## triclinic C13H17ClN4O3 (P-1)
r2SCAN+rVV10 shifted to the HSE06 gap results
direct optical absorption onset E_onset at 1 μm⁻¹: 3.25 eV
theoretical absorption onset relative to the band gap: 0.02 eV
direct optical absorption onset E_onset at 10 μm⁻¹: 3.34 eV
direct contribution to the absorption coefficient at 589 nm: 0.00 per μm
ideal solar cell efficiency η (thickness L = 0.5 μm, direct absorption): 2.5 %

## tetragonal Ga3Au4AgLa2 (P-4m2)
r2SCAN results
CIELAB lightness L*: 81
redness (a*): -1
yellowness (b*): 14
CIELAB chroma C*: 14

## Ba6Pt2AsI3 (C2/m)
r2SCAN+rVV10 results
saturation magnetic polarisation J_s: 0.022 T
spin polarization of the density of states at the Fermi level: 1 %

## triclinic C8H20Br2CoO6 (P-1)
r2SCAN+rVV10 results
oxygen 2p occupation number per atom: 4.5
mean energy of the filled oxygen 2p states measured from the valence band edge: -5.23 eV
bromine 4p occupation number per atom: 5.6
mean energy of the filled bromine 4p states measured from the valence band edge: -1.74 eV

## monoclinic FrNbP2O8 (C2/m)
r2SCAN results
niobium 4d occupation number per atom: 2.5
mean energy of the filled niobium 4d states measured from the valence band edge: -4.75 eV
phosphorus 3p occupation number per atom: 1.0
mean energy of the filled phosphorus 3p states measured from the valence band edge: -4.93 eV
oxygen 2p occupation number per atom: 5.0
mean energy of the filled oxygen 2p states measured from the valence band edge: -2.78 eV

## CaV(CO3)2 (R-3)
r2SCAN+U results
net magnetization: 0.30 μB/atom

## cubic AuPd2Sb (Fm-3m)
r2SCAN results
formation energy per atom: -0.27 eV atom⁻¹

## tetragonal TiZrSb (I4/mmm)
r2SCAN results
atomic volume: 20.7 Å³/atom

## Pt4GaSi (P4/mmm)
r2SCAN results
platinum 5d density of states at the Fermi energy per eV per platinum atom: 0.085
gallium 4s density of states at the Fermi energy per eV per gallium atom: 0.029
gallium 4p density of states at the Fermi energy per eV per gallium atom: 0.11
silicon 3p density of states at the Fermi energy per eV per silicon atom: 0.16

## CrNi3P4 (Pm)
r2SCAN results
Cr–P nearest-neighbor distance: 2.23 angstrom
Ni–P nearest-neighbor distance: 2.27 angstrom

## FeP3O9 (P-1)
HSE06 results
maximum absolute local magnetic moment on Fe (atomic-sphere integration): 4.04 Bohr magnetons
maximum absolute local magnetic moment on O (atomic-sphere integration): 0.10 Bohr magnetons

## güggenite (MgCu2O3)
r2SCAN results
electron effective mass along a: 2.3 m₀
electron effective mass along b: 5.0 m₀
electron mass parallel to the c-axis: 12 m₀

## quaternary Heusler CoFeMnSi
r2SCAN + SOC results
total spin magnetisation (μ₀M_spin): 1.64 T
measured: saturation moment per atom 0.925 μB (quaternary Heusler, Y-type (LiMgPdSn))

## trigonal PbB12H12 (P31c)
r2SCAN results
formation energy per atom: -0.20 eV atom⁻¹

## orthorhombic Zn4CeSr (Imm2)
r2SCAN results
cerium 5d occupation number per atom: 3.0
mean energy of the filled cerium 5d states measured from the Fermi level: -1.76 eV
cerium 4f occupation number per atom: 1.2
mean energy of the filled cerium 4f states measured from the Fermi level: -0.36 eV
zinc 3d occupation number per atom: 10
mean energy of the filled zinc 3d states measured from the Fermi level: -7.23 eV

## tetragonal AuRh2Si (P4/mmm)
r2SCAN results
reflectivity for light of wavelength 450 nm: 55 %
reflectivity for light of wavelength 550 nm: 58 %
reflectivity for light of wavelength 633 nm: 57 %
reflectivity for light of wavelength 650 nm: 56 %